Compound & Symmetry & Case & measured & Functional & Remark & Result \\
\hline
Ca2MgO3 & P-3m1 & - & - & DFT (r2SCAN) & - & cell volume per atom 12 Å3/atom \\
Sc$_{4}$SbTe$_{2}$S$_{2}$ & C2/m & - & - & hybrid DFT (HSE06) & - & DOS within ~0.4 eV of E$_{F}$ 0.259 states/eV per atom; E$_{mix}$ (ref. Sc$_{4}$SbTe$_{4}$ and Sc$_{4}$SbS$_{4}$, both C2/m) 10.61 meV/atom \\
MgHg3Zn2S6 & Cm & neutral S vacancy (next to 3 Hg and 1 Mg), 36-atom cell & - & N12 & - & computed widest gap in the density of states around E$_{F}$ 1.553 eV; computed energy separation between the highest filled and lowest empty states 1.553 eV \\
InSbSe$_{2}$(11$\bar{2}$0) slab & R$\bar{3}$m & 18.7 Å slab & - & DFT-PBEsol & - & electron work function 4.2 eV \\
TaVO$_{5}$ & Pnma & germanium incorporated on the oxygen sublattice (Ge$_{\mathrm{O}}$) (site 3 of 4), on 1 of 20 sublattice sites & - & LDA+U & - & total magnetic moment per cell 2 μ_B \\
Sr$_{2}$Au$_{4}$Ge$_{3}$As & C222 & lead incorporated on the germanium sublattice (PbGe) (4-fold site), on 1 of 9 sublattice sites & - & DFT (r2SCAN) & - & DOS within ~0.4 eV of E$_{F}$ 0.360 states/eV per atom \\
Mo$_{2}$IrRh$_{5}$ & Amm2 & neutral rhodium-site vacancy (VRh) (site 3 of 3), vs. pure elements, 32 atoms/cell & - & r2SCAN+SOC & doubtful: it includes the strain energy of another functional's geometry & E$_{f}$ 2.4 eV \\
CoPtNi$_{6}$ & P4/mmm & neutral platinum-site vacancy (VPt), supercell of 32 atoms & - & DFT-PBEsol & - & DOS within ~0.4 eV of E$_{F}$ 1.390 states/eV per atom; spin polarization near the Fermi level -63.26 %; total magnetic moment per cell 23.88 μ_B; maximum atom-resolved spin moment 1.881 μ_B \\
Y$_{3}$ZrRh$_{4}$ & P4/mmm & - & - & HISS & - & DOS within ~0.4 eV of E$_{F}$ 0.412 states/eV per atom \\
La$_{2}$VIr$_{4}$Si$_{3}$ & P$\bar{4}$m2 & germanium incorporated on the silicon sublattice (Ge$_{\mathrm{Si}}$) (5-fold site), on 1 of 9 sublattice sites & - & PET-OMat-S (machine-learned potential) & - & energy of substitution 0.7 eV \\
TaPtCu$_{4}$ & F$\bar{4}$3m & palladium incorporated on the copper sublattice (PdCu), on 1 of 16 sublattice sites & - & AM05 & - & DOS within ~0.4 eV of E$_{F}$ 0.458 states/eV per atom \\
Sr$_{2}$Zn$_{4}$AlSn$_{3}$ & P$\bar{4}$m2 & lanthanum incorporated on the strontium sublattice (LaSr), on 1 of 8 sublattice sites & - & DFT (r2SCAN) & - & energy of substitution -0.4 eV \\
AuSnSb & F$\bar{4}$3m & neutral interstitial copper atom (Cu$_{\mathrm{i}}$), vs. pure elements, 24 atoms/cell & - & DFT (r2SCAN) & - & E$_{f}$ 1.0 eV \\
LaY5Bi6 & C2/m & (010) surface, 20.0 Å film & - & SOGGA & - & electron work function 3.8 eV \\
Rh$_{2}$AsSb(001) slab & P2$_{1}$/c & 11.5 Å slab & - & hybrid DFT (HSE06) & doubtful: it includes the strain energy of another functional's geometry & surface formation energy 1.5 J m-2 \\
YCoSb$_{2}$ & P4/nmm & neutral interstitial hydrogen atom (H$_{\mathrm{i}}$), supercell of 32 atoms & - & BEEF-vdW & - & DOS within ~0.4 eV of E$_{F}$ 0.534 states/eV per atom; spin polarization near the Fermi level -2.48 %; total magnetic moment per cell 6.409 μ_B; maximum atom-resolved spin moment 0.866 μ_B \\
InGa$_{5}$P$_{6}$ & Pmm2 & - & - & r2SCAN+D4 & - & ⟨ε$_{∞}$⟩ 9.503; n$_{∞}$ (orientational average) 3.083 \\
Cd$_{2}$Hg$_{3}$ZnSe$_{6}$ & P3m1 & neutral mercury-site vacancy (VHg) (site 2 of 3), vs. pure elements, 36 atoms/cell & - & r2SCAN+D3(BJ) & - & E$_{f}$ 2.2 eV \\
Mn$_{5}$NiS$_{8}$ & I$\bar{4}$m2 & iron incorporated on the manganese sublattice (FeMn) (4-fold site), on 1 of 10 sublattice sites & - & DFT (r2SCAN) & - & DOS within ~0.4 eV of E$_{F}$ 0.388 states/eV per atom; spin polarization near the Fermi level 91.89 %; total magnetic moment per cell 19 μ_B; maximum atom-resolved spin moment 4.085 μ_B \\
NbVMo$_{2}$F$_{12}$ & I4/mmm & - & - & PET-OMat-S (machine-learned potential) & not the ground state & cell volume per atom 18 Å3/atom \\
aluminum diboride (AlB$_{2}$) & - & film, in (11$\bar{2}$0) orientation,, roughly 8 Å in thickness, outermost Al sites occupied by Sc & - & MS-PBEl & - & electron work function 3.7 eV \\
Nb6Mn5Ru & Immm & neutral Nb vacancy (next to 6 Mn, 6 Nb and 2 Ru), 24-atom cell & - & HSEsol & - & DOS within ~0.4 eV of E$_{F}$ 0.313 states/eV per atom \\
Ca$_{7}$In$_{3}$O$_{2}$ & Cmmm & neutral oxygen-site vacancy (VO), vs. pure elements, 24 atoms/cell & - & DFT (r2SCAN) & - & E$_{f}$ 7.0 eV \\
Ca9Te2SeC9 & P-62m & - & - & rSCAN & - & formation enthalpy -0.7 eV per atom \\
ScIn$_{2}$N$_{3}$(11$\bar{2}$0) slab & P3m1 & 7.0 Å slab & - & DFT-PBEsol & - & EA 3.8 eV \\
In$_{4}$GaN$_{5}$ & I4/m & - & Ga0.2In0.8N (alloy, P63mc): band gap 0.98 eV (film, 10 K, photoluminescence) & DFT (r2SCAN) & - & computed electronic band gap 0.6 eV \\
HfPtS2Se2 & P3m1 & neutral S vacancy (next to 3 Pt), 24-atom cell & - & DFT (r2SCAN) & - & computed energy separation between the highest filled and lowest empty states 0.199 eV \\
Pb$_{3}$TeO$_{4}$I$_{2}$ & Amm2 & - & - & DFT (LDA) & doubtful: it includes the strain energy of another functional's geometry & formation enthalpy -1.4 eV per atom \\
NbPd$_{2}$Al$_{3}$ & P4/mmm & vanadium incorporated on the niobium sublattice, on 1 of 4 sublattice sites & - & HISS & - & DOS within ~0.4 eV of E$_{F}$ 0.258 states/eV per atom \\
SrYAgSe$_{3}$(001) slab & P2$_{1}$/m & 8.9 Å slab & - & DFT-PBEsol & - & mean nearest-neighbor separation 2.763 Å; slab thickness between the outermost nuclei 6.771 Å; shortest interatomic distance 2.595 Å \\
Ba$_{2}$PdCuAl$_{6}$ & R$\bar{3}$m & - & - & TASK & - & DOS within ~0.4 eV of E$_{F}$ 0.234 states/eV per atom \\
TiNi2Al5 & I4/mmm & (100) surface, 9.8 Å film & - & MEAM (force field) & - & surface formation energy 1.5 J m-2 \\